Computed values

Task: estimate the HSE06@PBE result for rhombohedral InAlS3 in R-3.
Answer: computed energy gap 2.37 eV

Task: estimate the DFT-r2SCAN result for monoclinic Pb3Zn2SeTe4 in C2/m (-0.8% axial strain in the [100] direction).
Answer: length of lattice vector a 16.71 angstrom, unit cell dimension b 4.451 angstrom, lattice constant c 11.13 angstrom, density ρ 6.925 g/cm³, mean nearest-neighbour (NN) spacing 2.733 angstrom and minimum first-shell distance around Zn 2.573 angstrom

Task: estimate the DFT-PBEsol result for cubic MoCo2 in Fd-3m.
Answer: volume per atom 11.7 Å^3/atom

Task: estimate the DFT-HSE06 result for trigonal InGaAlAs3 in P3m1.
Answer: computed Eg^dir 0.735 eV

Q: What does PET-OMAD-S (machine-learned potential) give for trigonal Ti3Ta3Ru4Cu2 in P-3m1 (-1.2% equibiaxial strain in (0001))?
A: The total energy per atom referenced to zero strain is 4.165 meV atom⁻¹ and the average in-plane stress (tensile positive) is -3.812 GPa.

Q: What does MACE-MPA-0 (machine-learned potential) give for monoclinic SnSi5C6 in Pm?
A: The formation energy is -0.04 eV atom⁻¹.

Task: estimate the DFT-PBEsol result for β′-NbRu (under 5 GPa) (remark: doubtful: the average over energy may be far from the value at the Fermi level itself, and can even change the other way).
Answer: density of electronic states g(E) within roughly 0.2 eV on either side of the Fermi level 1.137 states/eV per atom

Q: What does SevenNet-0 (machine-learned potential) give for tetragonal MnFeCo3Ni3 in P-4m2 (ε_biax = +2% in the (001) plane, all other strains zero)?
A: The total energy per atom referenced to zero strain is 8.027 meV atom⁻¹ and the average in-plane stress (tensile positive) is 5.689 GPa.

Task: estimate the DFT-PBE result for cubic BaTiO3 in Pm-3m (+3% biaxial strain in the (110) plane).
Answer: volume per atom 13.5 Å^3/atom
Experimentally, unstrained BaTiO3 (Pm-3m) has a volume of 13.61 Å³/atom (diffraction).

Q: What does HSE06@PBE give for a two-dimensional structure of HfZrS4?
A: The CBM depth below vacuum is 4.84 eV.

Q: What does rev-vdW-DF2 give for GeScSbTe4 in R3m (remark: doubtful: the gap is so narrow that the bands may be inverted)?
A: The direction-averaged hole mass mh (harmonic mean) is 0.177 m0.

Task: estimate the DFT-PBE result for Sc2GaIn3N6 in Cm.
Answer: computed Eg^dir 1.453 eV

Q: What does MACE-MPA-0+D3(BJ) (machine-learned potential) give for tetragonal lithium indium oxide (+1.5% equibiaxial strain in (001))?
A: The total energy per atom referenced to zero strain is 3.532 meV atom⁻¹ and the average in-plane stress (tensile positive) is 3.334 GPa.

Task: estimate the DFT-HSE06 result for 2H-gallium phosphide.
Answer: computed energy gap 2.21 eV
As measured, GaP (P63mc) has a band gap of 2.19 eV (nanostructure, film, 10 K, photoluminescence excitation).

Q: What does PW91+U give for monoclinic NaFeO2 (sodium ferrite) in C2/m?
A: The net spin moment is 0.00 Bohr magnetons per atom.
Experiment gives NaFeO2 (R-3m) a saturation moment per atom of 1.25 μB (in a saturating field, pulsed-field magnetization to 25 T).

Task: estimate the MACE-MPA-0 (machine-learned potential) result for orthorhombic Ag3Cu2NiSn2 in Pmm2.
Answer: B0 85 GPa

Q: What does MACE-MPA-0 (machine-learned potential) give for monoclinic Pt2MgCoO4 in P2/m?
A: The B0 is 130 GPa.

Task: estimate the PBE+D3(BJ) result for tetragonal Sr2CuO2I2 in I4/mmm (-0.8% axial strain in the [110] direction).
Answer: length of lattice vector a 4.021 angstrom, lattice constant c 19.63 angstrom, density ρ 5.490 g/cm³, mean nearest-neighbour (NN) spacing 2.555 angstrom, minimum first-shell distance around I 3.316 angstrom and longest I bond length in the first coordination shell 3.395 angstrom
As measured, unstrained Sr2CuO2I2 (K2NiF4 type, I4/mmm) has a = 4.03 Å.

Task: estimate the DFT-PBE result for hexagonal WReSe4 in P-6m2.
Answer: density of electronic states g(E) within roughly 0.2 eV on either side of the Fermi level 0.559 states/eV per atom, spin polarisation of the electronic states near the Fermi level 10.97 % and largest local magnetic moment (spin contribution) 0.281 Bohr magnetons

Q: What does DFT-PBE give for hexagonal TaNbN2 in P-6m2 (+1.5% equibiaxial strain in (0001))?
A: The volume per atom is 11.0 Å^3/atom.

Q: What does optB88-vdW give for Y6ScInN8 in P2/m (+1% biaxial strain in the (001) plane)?
A: The volume per atom is 14.4 Å^3/atom.

Q: What does DFT-PBE give for TiPdSi2 in P21/m (-0.8% biaxial strain in the (100) plane)?
A: The length of lattice vector a is 4.959 angstrom, the unit cell dimension b is 3.516 angstrom, the lattice constant c is 6.925 angstrom, the density ρ is 5.803 g/cm³, the mean nearest-neighbour (NN) spacing is 2.439 angstrom and the minimum first-shell distance around Ti is 2.597 angstrom.

Task: estimate the DFT-PBEsol result for trigonal SnSi7C8 in P3m1 (+1.2% equibiaxial strain in (0001)).
Answer: volume per atom 11.2 Å^3/atom

Q: What does PET-OMat-S (machine-learned potential) give for monoclinic ZnInGaTe4 in C2 (+1.5% equibiaxial strain in (001))?
A: The total energy per atom referenced to zero strain is 2.901 meV atom⁻¹ and the average in-plane stress (tensile positive) is 0.892 GPa.